DFT results

Ba10CuB5N12 (I-42m) by r²SCAN => crystal density 4.94 g/cc, energy above the convex hull of competing phases 20 meV/atom, atomization energy per atom 5.10 eV/atom
Ge3N4 (P-6) by r²SCAN => compression modulus 99 GPa; vs measured: Ge3N4 (Fd-3m): bulk modulus 322 GPa (laser ultrasonics)
ZrZnAlGe (Pmmm) by r²SCAN => crystal density 6.30 g/cc, atomization energy per atom 4.05 eV/atom, density of states at the Fermi energy 0.41 per eV per atom
Be13C5N2 (Amm2) by HSE06 => calculated band gap 1.60 eV